## trigonal Al2PSb in P3m1, lattice parameters set to Ga2PSb values
DFT-PBEsol results
calculated minimum direct band gap: 0.270 eV

## rhombohedral B5AlN6 in R3, +2% uniaxial strain parallel to [0001]
DFT-PBE results
calculated minimum direct band gap: 5.572 eV

## Pb2TeS in R-3m
DFT-PBE results
calculated minimum direct band gap: 0.676 eV

## monoclinic ScAlN2 in C2/m, -3% uniaxial strain parallel to [001]
hybrid DFT (HSE06) results
calculated minimum direct band gap: 2.735 eV

## stannite-type silver zinc tin sulfide, under biaxial strain of +1.5% in the (110) plane
DFT-PBE results
calculated minimum direct band gap: 0.186 eV

## B1 yttrium nitride
B3PW91 results
calculated minimum direct band gap: 1.825 eV
measured: smallest direct gap 1.45 eV (powder, optical absorption edge)

## zinc-blende ZnS in F-43m, +0.8% uniaxial strain along [001]
GW (G0W0@PBE) results
calculated minimum direct band gap: 3.103 eV
measured: unstrained ZnS (β, F-43m): band gap 3.6 eV (0 K)

## rhombohedral Hf3Sn3N8 in R-3m, under biaxial strain of -1% in the (11-20) plane
r²SCAN+rVV10 results
calculated minimum direct band gap: 0.686 eV

## trigonal Sc2InN3 in P-3m1, P = 3 GPa
MS2 results
calculated minimum direct band gap: 2.422 eV

## rhombohedral BaSrO2 in R-3m, under biaxial strain of -4.5% in the (0001) plane
DFT (r2SCAN) results
calculated minimum direct band gap: 2.840 eV

## tetragonal SnSi4C5 in I-4, P = 6 GPa
PBE+D3(BJ) results
calculated minimum direct band gap: 2.303 eV

## rhombohedral tricalcium tungstate (Ca3WO6) in R-3
DFT-PBEsol results
calculated minimum direct band gap: 3.365 eV